Computed values

hybrid DFT (HSE06) gives MoCo2Au2 (space group P-3m1, no. 164) (remark: without LO-TO splitting) a highest phonon wavenumber at q = 0 (without LO–TO splitting) of 248 cm-1.
DFT (r2SCAN) predicts that NiPtGe (space group F-43m) (on the lattice of PdPtGe) has a mean nearest-neighbour (NN) spacing of 2.523 Å and an average of the 4 shortest interatomic distances from the Ni site of 2.523 Å.
DFT (PBEsol) gives yttrium monosilicide (space group P2_1/m, no. 11) a bulk modulus B_0 of 96 GPa.
DFT (LDA) predicts that magnesium metasilicate (space group R32, no. 155) has a direction-averaged hole mass m_h (harmonic mean) of 2.727 m0.
SevenNet-l3i5+D3(BJ) (machine-learned potential) predicts that Sc3H2FBr3I3 (space group Cm, no. 8) has a heat of formation of -1.7 eV per atom.
DFT (LDA) predicts that Ti2Se (space group P6_3/mmc, no. 194) has an electronic density of states near the Fermi level (within about 0.2 eV) of 0.607 states/eV per atom.
GAM gives InGa3P3Sb (space group R3m, no. 160) (under biaxial strain of +1% in the (0001) plane) (remark: without LO-TO splitting) a highest phonon wavenumber at q = 0 (without LO–TO splitting) of 346 cm-1.
r2SCAN-L predicts that AuIn2 (space group Fm-3m, no. 225) (under biaxial strain of -0.5% in the (110) plane) has a mean atomic volume of 25 Å³ per atom. As measured, unstrained AuIn2 (Fm-3m) has a volume of 22.91 Å³/atom (diffraction).
DFT (PBEsol) predicts that Sn3Ge11 (space group R3m, no. 160) has an elastic-constant Debye temperature T_D of 290.4 K.
DFT (r2SCAN) predicts that Sc2InAlN4 (space group R-3m, no. 166) (under biaxial strain of -0.75% in the (0001) plane) has an out-of-plane strain normal to (0001) of 0.334 %.
DFT (PBEsol) gives CdZnPb2Sb4 (space group I-4, no. 82) a lowest optical phonon frequency at Γ (imaginary shown as negative) of 29.31 cm-1.
hybrid DFT (HSE06) predicts that InAl4As3P2 (space group Imm2, no. 44) has a calculated lowest direct bandgap of 1.940 eV.